Computed values

CaYCuGa (space group F-43m, No. 216) by HSE06 → cell volume per atom 23 Å^3/atom
In4BiSb3 (space group P-43m) by r2SCAN → cell volume per atom 36 Å^3/atom
Ag2ZnPbS4 (space group I-4), -1% biaxial strain in the (001) plane by PET-OMat-S (machine-learned potential) → cell volume per atom 24 Å^3/atom
Ru2PtGa4 (space group I4/mmm) by r2SCAN → cell volume per atom 15 Å^3/atom
CaSn2 (space group P-3m1, No. 164), +3% [11-20] uniaxial strain by HISS → cell volume per atom 31 Å^3/atom
InGa2P3 (space group P3m1, No. 156), +1.6% (0001) biaxial strain by LDA → cell volume per atom 22 Å^3/atom
Ti2Rh2SbAs (space group P-4m2, No. 115) by PBEsol → cell volume per atom 18 Å^3/atom
PbGaAlSe4 (space group P4/nbm, No. 125) by MACE-MPA-0 (machine-learned potential) → cell volume per atom 28 Å^3/atom
TaMn4Os (space group F-43m, No. 216) by PET-OMat-S (machine-learned potential) → cell volume per atom 12 Å^3/atom
TiS2 (space group P42/mnm, No. 136), at a pressure of 6 GPa by r2SCAN → cell volume per atom 19 Å^3/atom; vs lab value: TiS2 (C2/m) at ambient pressure: volume 39.12 Å³/atom (diffraction)
Ba2MgB2S6 (space group C2/m, No. 12) by WC → cell volume per atom 22 Å^3/atom
CdSnZn2Te4 (space group I-4) by r2SCAN → cell volume per atom 34 Å^3/atom
Ga4BP5 (space group I-4) by PET-MAD-S 1.6 (machine-learned potential) → cell volume per atom 18 Å^3/atom
Pb3C2Ge (space group Cm) by BEEF-vdW → cell volume per atom 24 Å^3/atom
AuIn2Pd2Sb (space group R-3m) by PBEsol → cell volume per atom 20 Å^3/atom
KRbI2BrCl (space group P1, No. 1) by HSE06 → cell volume per atom 43 Å^3/atom
Sr6Ca2N4Se (space group R3m), -0.8% biaxial strain in the (0001) plane by PET-MAD-S 1.6 (machine-learned potential) → cell volume per atom 26 Å^3/atom
AgAuZnGeSe4 (space group I-4) by HSE06 → cell volume per atom 25 Å^3/atom
body-centered cubic V, bcc starting configuration by HSE06 → cell volume per atom 13 Å^3/atom; vs lab value: volume 13.85 Å³/atom (300 K, diffraction)
KCa2InBr6 (space group R3, No. 146) by PBEsol → cell volume per atom 34 Å^3/atom
Sc2SbAs (space group R-3m, No. 166) by LDA → cell volume per atom 21 Å^3/atom
Ir3RhP4S4 (space group R3) by PBEsol → cell volume per atom 15 Å^3/atom
AgInTe2 (space group P-4m2, No. 115) by r2SCAN → cell volume per atom 34 Å^3/atom; vs lab value: AgInTe2 (I-42d): volume 33.02 Å³/atom (diffraction)
Ba2Te2SeS (space group P1, No. 1), -1.2% (001) biaxial strain by PBEsol → cell volume per atom 35 Å^3/atom
CsHgInCl6 (space group P312, No. 149) by r2SCAN → cell volume per atom 35 Å^3/atom
Li5Cl4F (space group R-3m, No. 166) by PBEsol → cell volume per atom 15 Å^3/atom
Ta5Cr (space group C2/m, No. 12), -2% [001] uniaxial strain by HSEsol → cell volume per atom 17 Å^3/atom
Ba2AlTaO6 (space group Fm-3m), +1% uniaxial strain along [001] by PBEsol → cell volume per atom 13 Å^3/atom
InScB2N4 (space group I-42m) by r2SCAN → cell volume per atom 10 Å^3/atom
AuAg3 (space group I4/mmm, No. 139) by r2SCAN → cell volume per atom 17 Å^3/atom
ScRuRh2B (space group P4/mmm, No. 123) by r2SCAN → cell volume per atom 14 Å^3/atom
Ag2CdGeS4 (space group I-42m, No. 121), +1% [100] uniaxial strain by PET-OMat-S (machine-learned potential) → cell volume per atom 24 Å^3/atom